Within PBE, trigonal CdHgSSe (P3m1) is found to have a volume of 28 Å³/atom.
Within PBEsol, NaBiO3 (R-3c) is found to have an elastic Debye temperature of 359.9 K.
CrTe (Fm-3m) was studied in SevenNet-l3i5 (machine-learned potential), where its volume equals 23 Å³/atom. As measured, CrTe (P63/mmc) has a volume of 21.31 Å³/atom (diffraction).
A substitutional antimony impurity at the selenium site (site 1 of 2) in trigonal Zn3SSeTe (P3m1) (substituted fraction x = 1/6) was studied in PBE (remark: doubtful), where its net spin moment of the cell equals 0.087 μB and its largest spin moment on one atom equals 0.014 μB.
Within PBE, C49 ZrSi2 is found to have a volume of 17 Å³/atom. When ZrSi2 (Cmcm) is measured, the volume is 16.79 Å³/atom (diffraction).
trigonal Ti2HfCN2 (P-3m1) was studied in SevenNet-l3i5 (machine-learned potential) (remark: without LO-TO splitting), where its highest zone-center phonon equals 525 cm-1.
A slab cut parallel to the (10-10) plane of ZnO (~8 Å thick, outermost O replaced by Se) was studied in PBE+D4 (remark: doubtful), where its density of states within about 0.2 eV of the Fermi level equals 0.141 states/eV per atom.
A (11-20) slab of trigonal SnGe (P3m1) (8.6 Å thick hydrogen-passivated film) was studied in PBEsol, where its electron affinity equals 3.9 eV.